Calculated properties

Task: estimate the mBJ result for h-BN-type MgO (+0.75% biaxial strain in the (11-20) plane).
Answer: computed minimum vertical band gap 5.691 eV
Experiment gives unstrained MgO (Fm-3m) a band gap of 7.8 eV (direct).

Q: What does HSE give for wurtzite BeSe (space group P6₃mc) (+1.5% biaxial strain in the (11-20) plane)?
A: The computed minimum vertical band gap is 4.897 eV.
Experiment gives unstrained BeSe (zincblende, F-43m) a smallest direct gap of 5.5 eV (direct gap at zone centre).

Q: What does DD-RSH-CAM give for fluorite CdF2 (space group Fm-3m)?
A: The computed minimum vertical band gap is 8.844 eV.
When it is measured, the smallest direct gap is 8.7 eV.

Task: estimate the evGW0@PBEsol result for monoclinic Ta₂ScLaO₈ (space group C2) (-2% biaxial strain in the (100) plane).
Answer: computed minimum vertical band gap 6.040 eV

Q: What does LDA (VWN) give for orthorhombic CdMgSSe (space group Pmm2) (+1.6% biaxial strain in the (010) plane)?
A: The computed minimum vertical band gap is 1.386 eV.

Task: estimate the PBE0 result for Bi2AsPSe8 (space group P1).
Answer: computed minimum vertical band gap 2.121 eV

Task: estimate the DD-r2SCANH result for hexagonal Fr₆Se₂IBr (space group P6̄m2).
Answer: computed minimum vertical band gap 3.298 eV

Q: What does HSE give for GeSe2 (space group Pa-3) (on the lattice of PbSe2)?
A: The computed minimum vertical band gap is 1.044 eV.
Experiment gives unstrained GeSe2 (P21/c) a band gap of 2.5 eV (crystalline).

Q: What does LC-ωPBE give for SrCaPb2TeS3 (space group Pm) (on the lattice of SrCaSn2TeS3)?
A: The computed minimum vertical band gap is 6.467 eV.

Task: estimate the GLLB-SC result for Hf2TiSiO8 (space group I-4m2).
Answer: computed minimum vertical band gap 6.317 eV

Task: estimate the HISS result for tetragonal Ga₂CuAsS₂ (space group I4̄m2).
Answer: computed minimum vertical band gap 1.704 eV and reciprocal of the direction-averaged inverse hole effective mass 0.335 mₑ

Q: What does DD-r2SCANH give for monoclinic SiO₂ (space group P2₁/c)?
A: The computed minimum vertical band gap is 10.46 eV.
Experiment gives SiO2 (P42/mnm) an optical gap of 8.75 eV (single crystal, 290 K, optical absorption threshold).

Q: What does HSE give for cubic AlAuHf (space group F4̄3m)?
A: The computed minimum vertical band gap is 1.171 eV.

Q: What does GGA-PBEsol give for rhombohedral ordered AlP₀.₅Sb₀.₅ (space group R3m)?
A: The computed minimum vertical band gap is 0.519 eV.

Q: What does HSE give for InAl2N3 (space group P-3m1) (at 9 GPa)?
A: The computed minimum vertical band gap is 4.583 eV.

Q: What does AM05 give for Rb2CdF2Cl2 (space group I4/mmm)?
A: The computed minimum vertical band gap is 3.979 eV.